First-principles data

Compound	Symmetry	System	Method	Remark	Result	measured
GaSe	-	two-dimensional crystal	DFT (LDA)	-	E_vac − E_VBM 5.82 eV	-
CuNiPt	P3m1, trigonal	-	DFT-PBEsol	-	mass per unit volume 13.99 g/cm3; mean nearest-neighbor separation 2.513 Å; cell parameter a 2.643 Å; unit cell dimension c 6.225 Å; average bond length from Pt to its 12 closest atoms 2.638 Å	-
MoSeTe	-	two-dimensional crystal, 2L, θ = 180°, Se atop Te	hybrid DFT (HSE06)	-	calculated energy band gap 1.21 eV	-
Sb2SeTe2	-	two-dimensional crystal, two monolayers in the same orientation, selenium above antimony	hybrid DFT (HSE06)	doubtful	E_vac − E_VBM 4.59 eV	-
Al2GaInP4	P-4m2, tetragonal	(1+1) SL	PET-MAD-S 1.6 (machine-learned potential)	-	cell volume per atom 21.7 A^3/atom	-
ZnHgTeSe	R3m, rhombohedral	-	SevenNet-l3i5 (machine-learned potential)	-	cell volume per atom 30.2 A^3/atom	-
B27 TiSi	-	-	WC	doubtful: the average over energy may be far from the value at the Fermi level itself, and can even change the other way	average DOS within approximately ±0.4 eV of the Fermi level 0.403 states/eV per atom	-
Y3SiGeF	P-4m2, tetragonal	(2+2) SL	DFT-PBE	-	average DOS within approximately ±0.4 eV of the Fermi level 0.683 states/eV per atom	-
PbSb2Te4	-	sheet	HSEsol	-	calculated energy band gap 1.09 eV	-
Ag2LiGe	Fm-3m, cubic	-	PET-OMat-S (machine-learned potential)	-	cell volume per atom 16.7 A^3/atom	volume = 15.82 Å³/atom (diffraction)
Pt3Se4Te2	-	two-dimensional crystal	PBE+D3(BJ)	-	cell parameter a 3.855 Å; mean nearest-neighbor separation 2.579 Å; thickness d from the bottommost to the topmost atom 12.56 Å	-
WSeTe	-	sheet, two layers, parallel, Te over Se	PBE+D3(BJ)	doubtful	E_vac − E_VBM 5.26 eV	-
CoCl2	-	sheet, two layers, parallel, Cl over Cl	LDA+U	-	net magnetic moment μ 1.00 μB per atom	-
Ti2LaKO6	Pmm2, orthorhombic	-	DFT (r2SCAN)	doubtful: it includes the strain energy of another functional's geometry	formation energy -3.33 eV/atom	-
Al2SbAs	Pmc2_1, orthorhombic	(1+1) SL	PBE+D3(BJ)	-	formation energy -0.22 eV/atom	-
SnTeSe	C2/m, monoclinic	-	PBE+D3(BJ)	-	average bond length from Te to its 3 closest atoms 3.013 Å	-
B2CTe	-	two-dimensional crystal	DFT (r2SCAN)	doubtful: it includes the strain energy of another functional's geometry	formation energy 0.81 eV/atom	-
MoWSe2S2	P3m1, trigonal	(2+2) SL	B3LYP	-	calculated energy band gap 1.61 eV	MoWSe2S2 (alloy, P63/mmc): optical gap = 1.74 eV (nanostructure, UV-Vis absorbance)
ZrS2	-	sheet, two layers, parallel, S over Zr	HSEsol	-	E_vac − E_VBM 6.95 eV	-
Pb2Sn2S2TeSe	Pm	1 + 1 superlattice	PET-MAD-S 1.6 (machine-learned potential)	-	bulk modulus K 22 GPa	-
V2Cs2I3Br3	P-6m2, hexagonal	(1+1) SL	r²SCAN+rVV10	-	net magnetic moment μ 0.60 μB per atom	-
wurtzite AlSb	P63mc	-	DFT-PBE	-	cell volume per atom 30.0 A^3/atom	AlSb (F-43m): volume = 28.86 Å³/atom (diffraction)
Ta3Sn	Pm-3n	-	PET-OMAD-S (machine-learned potential)	-	cell volume per atom 18.1 A^3/atom	volume = 18.36 Å³/atom (diffraction)
K2SeBr6	Fm-3m	-	MACE-MPA-0 (machine-learned potential)	-	formation energy -1.06 eV/atom	-
GaIn2N3	P3m1, trigonal	-	rSCAN	doubtful: it includes the strain energy of another functional's geometry	formation energy -0.20 eV/atom	-
GaSb	-	sheet	r²SCAN+D3(BJ)	-	cell parameter a 3.494 Å; mean nearest-neighbor separation 2.750 Å; thickness d from the bottommost to the topmost atom 5.695 Å	-
AlGaPAs	Pmm2	3 + 3 superlattice	DFT (LDA)	-	cell volume per atom 21.2 A^3/atom	-
YCl	-	two-dimensional crystal	vdW-DF2	-	average DOS within approximately ±0.2 eV of the Fermi level 1.756 states/eV per atom	-
RuMo2TiN2	Imm2, orthorhombic	-	DFT-PBEsol	-	formation energy -0.60 eV/atom	-
Be2Br3Cl	Cm	-	PET-OMat-S+D3(BJ) (machine-learned potential)	-	formation energy -1.34 eV/atom	-
CdZnO2	Pmc21	-	DFT-PBEsol	-	cell volume per atom 13.9 A^3/atom	-
TaSTe	-	two-dimensional crystal, 180°-twisted bilayer, S-on-S stacking	DFT (LDA)	doubtful	work function φ 4.36 eV	-